DFT results

Crystal; Space group; System; Theory; Remark; Result; experimental value
HfMnAg; I4mm; -; MACE-MPA-0 (machine-learned potential); doubtful: it relaxed to a cell whose proportions differ from the given one's by over 8%; "single-crystal elastic constant C44 65.07 GPa; Voigt-Reuss-Hill Poisson ratio ν_VRH 0.317; longitudinal wave velocity of the polycrystalline aggregate 3.798 km s⁻¹; speed of sound (shear waves, polycrystal) 1.966 km s⁻¹; Debye temperature from elastic wave velocities 251.6 K"; -
AgCNSe; Pnnm; on the lattice of AgCNS; HSE06 hybrid DFT; -; "optical absorption threshold at 10 per micron 4.335 eV; 589 nm reflectivity 11.23 %; refractive index n (λ = 589 nm) 2.008; imaginary refractive index (589 nm) 0.000; refractive index n (λ = 193 nm) 1.909; imaginary refractive index (193 nm) 1.208"; -
Hf₄AuHgC₂; P-6m2; -; r2SCAN meta-GGA; -; volume 16.7 Å³ per atom; -
InSeI; P3m1; -; HSE06+D3; -; computed energy gap 2.31 eV; -
LiO2Br; P42/ncm; -; rev-vdW-DF2; -; computed energy gap 1.26 eV; -
C16H8S3; P212121; -; DFT-LDA; -; computed energy gap 2.66 eV; -
Ta2Cu3; I4/mmm; -; DFT (PBEsol); -; volume 13.9 Å³ per atom; -
double perovskite Cs₂NaTbCl₆; -; -; DFT (PBEsol); -; volume 30.4 Å³ per atom; -
CrCd₃; Pm-3m; -; DFT (PBEsol); not the ground state; computed energy gap 0.00 eV; -
Au₄Ga₃Pb₃; P3m1; -; DFT (PBEsol); -; incompressibility 75 GPa; -
PbCd₃S₃Se; R3m; at 6 GPa; r2SCAN meta-GGA; -; volume 25.9 Å³ per atom; -
InAl₃N₃As; Cm; -; PET-OMat-S (machine-learned potential); -; volume 17.0 Å³ per atom; -
CsCl-type NiMn; -; -; HSE06 hybrid DFT; -; "D(E) averaged from about 0.2 eV below to about 0.2 eV above EF 0.134 states/eV per atom; electron spin polarization in an energy window around EF 100 %; highest spin moment of any atom 4.072 Bohr magnetons"; -
C₆H₉N₃S₂; P2₁; -1.5% biaxial strain in the (001) plane; rVV10; -; "distance from C to its farthest first-shell neighbor 1.687 Å; perpendicular strain ε⊥ along the (001) normal 0.061 %"; -
HgZn3S2Se2; R3m; -; r2SCAN meta-GGA; -; electron effective mass 0.11 mₑ; -
Cr₂TiW₂N₅; P3m1; +1% biaxial strain in the (0001) plane; r2SCAN meta-GGA; -; total magnetic moment per atom 0.26 Bohr magnetons per atom; -
Ni₂Co₃RuSi₄; P2/m; -; r2SCAN meta-GGA; -; volume 11.9 Å³ per atom; -
sodium titanium disulfide; P-3m1; at 5 GPa; PET-MAD-S 1.6 (machine-learned potential); -; volume 16.8 Å³ per atom; NaTiS2 (R-3m) at ambient pressure: volume = 17.87 Å³/atom (diffraction)
ZrSeTe; I2₁2₁2₁; -0.5% uniaxial strain along [010]; M06-2X; -; "optical absorption threshold at 10 per micron 4.227 eV; 589 nm reflectivity 16.10 %; refractive index n (λ = 589 nm) 2.340; imaginary refractive index (589 nm) 0.000; refractive index n (λ = 193 nm) 2.155; imaginary refractive index (193 nm) 1.649"; -
Al6TeSe2S3; P3m1; -; DFT-LDA; -; formation energy -0.72 eV atom⁻¹; -
cobalt phosphoselenide; P2₁/c; +1.2% biaxial strain in the (100) plane; HSEsol; -; computed minimum direct band gap 1.446 eV; -
Tl₂SiS₃; C2/m; -; DFT (PBEsol); -; orientationally averaged effective hole mass (harmonic average) 0.583 mₑ; -
Rb₂GeClBr₃; Immm; -; WC; -; computed minimum direct band gap 1.153 eV; -
Ag₂CdSnSe₃Te; Cm; -; r2SCAN meta-GGA; -; volume 29.4 Å³ per atom; -
YCo₂Sb₂; I4/mmm; -; DFT (PBEsol); -; formation energy -0.43 eV atom⁻¹; -
Cd₂InVAs₄; I-4; -; PBEsol+DMFT; -; "largest persistent d-electron local moment in the paramagnet 0.095 Bohr magnetons; maximum short-time (τ = 0) d-shell moment 1.817 Bohr magnetons; effective mass enhancement 1.106"; -
UBiTe; P4/nmm; +3% biaxial strain in the (001) plane; PBEsol+SOC; -; "D(E) averaged from about 0.2 eV below to about 0.2 eV above EF 1.866 states/eV per atom; highest spin moment of any atom 2.105 Bohr magnetons; maximum absolute local orbital moment 3.408 Bohr magnetons"; -
Cd3Hg2Zn3S8; P3m1; -; DFT (PBEsol); -; computed energy gap 0.55 eV; -
BaRhTeO₆; P312; -; r2SCAN meta-GGA; -; "electron spin polarization in an energy window around EF -99.86 %; highest spin moment of any atom 0.588 Bohr magnetons"; -
MgZn3Te4; P-43m; -; r2SCAN meta-GGA; -; "orientationally averaged effective hole mass (harmonic average) 0.275 mₑ; Voigt–Reuss–Hill shear modulus 20.95 GPa; polycrystalline Young's modulus (Hill) 54.58 GPa; single-crystal elastic constant C11 64.25 GPa; single-crystal elastic constant C12 37.01 GPa"; -
CaMgSn2O6; Pmn21; -; HSE06 hybrid DFT; doubtful: it includes the strain energy of another functional's geometry; formation energy -2.20 eV atom⁻¹; -
C3S; I4/mcm; -; r2SCAN meta-GGA; -; electron effective mass 1.37 mₑ; -